First-principles data

formula; symmetry; system; functional; remark; cell volume per atom [Å³/atom]; expt.
cubic MnPt2Li; #225; -; DFT-PBEsol; not the ground state; 13.4; -
monoclinic C13H11Br2N2Sb; #8; +2% biaxial strain in the (001) plane; PET-MAD-S 1.6 (machine-learned potential); -; 13.5; unstrained C13H11Br2N2Sb (Cm): volume 12.23 Å³/atom (120 K, diffraction)
rhombohedral MnRh3O8; #166; -; rev-vdW-DF2; -; 11.4; -
orthorhombic Ta3V3N10; #38; -0.5% biaxial strain in the (001) plane; PET-OMAD-S (machine-learned potential); -; 11.5; -
tetragonal Fe2NiAlC; #123; -; DFT (LDA); -; 9.9; -
InS; Pnnm; -; MACE-MPA-0 (machine-learned potential); -; 24.9; volume 23.29 Å³/atom (diffraction)
beta-InSe; P63/mmc; -2% uniaxial strain along [0001]; PET-MAD-S 1.6+D3(BJ) (machine-learned potential); -; 29.1; -
orthorhombic ordered Sn0.75Si0.25; #44; at 0.5 GPa; GFN1-xTB (tight binding); doubtful: this method may have relaxed the cell to another structure than the given one; 28.9; -
trigonal IrNi3Cu6Al2; #156; -; DFT-r2SCAN; -; 11.8; -
Na4CdAs2; R-3m; -; DFT-PBEsol; -; 28.0; -
YAB (YAl3B4O12); R32; at 16 GPa; DFT-HSE06; -; 8.4; YAl3B4O12 (R32) at ambient pressure: volume 9.03 Å³/atom (diffraction)
hexagonal BaMoSe3; #194; -; DFT-r2SCAN; -; 26.3; -
Pt12AlSi3; P4/mmm; -; DFT-r2SCAN; -; 14.6; -
orthorhombic SnIn2GeP4; #42; -1.5% biaxial strain in the (001) plane; DFT-PBEsol; -; 23.4; -
orthorhombic TaW3Cu2; #65; -; MACE-MPA-0 (machine-learned potential); -; 15.1; -
tetragonal MgCrRh4Ga2; #123; -; SevenNet-l3i5 (machine-learned potential); -; 14.1; -